First-principles data

Ni₅CuLi₂ (I4/mmm) by HSE06 -> theoretical energy band gap 0.00 eV
ordered GaP₀.₂₅As₀.₇₅ (P4̄m2) by r2SCAN -> theoretical energy band gap 1.27 eV [experiment: GaP0.25As0.75 (alloy, F-43m): band gap 1.72 eV (film, photoluminescence)]
BiMgRb (P4/nmm), (110) in-plane biaxial strain of -2.25% by mBEEF -> theoretical energy band gap 0.76 eV
Cd₂Si₂P₃As (C2), using the Mg₂Si₂P₃As cell parameters by PBEsol0 -> theoretical energy band gap 2.29 eV
VTi₂C (P6₃/mmc) by HSE06 -> theoretical energy band gap 0.00 eV
SnBrI₃ (P2₁), at p = 4 GPa by LDA -> theoretical energy band gap 1.04 eV
ZrW2C (P63/mmc) by LDA -> theoretical energy band gap 0.00 eV
lithium stannate (Cmmm) by SCAN0 -> theoretical energy band gap 5.23 eV
Cd₂TlKF₄Cl₂ (I4mm), at p = 1 GPa by RS-DDH+SOC -> theoretical energy band gap 4.80 eV
Sn₂Mg (R3̄m) by LDA -> theoretical energy band gap 0.00 eV
C₂HgN₂ (I4̄2d), at p = 2 GPa by HSE06+D3(BJ) -> theoretical energy band gap 5.97 eV
ordered Mg₀.₅Cd₀.₅O (R3m) by mBJ -> theoretical energy band gap 2.40 eV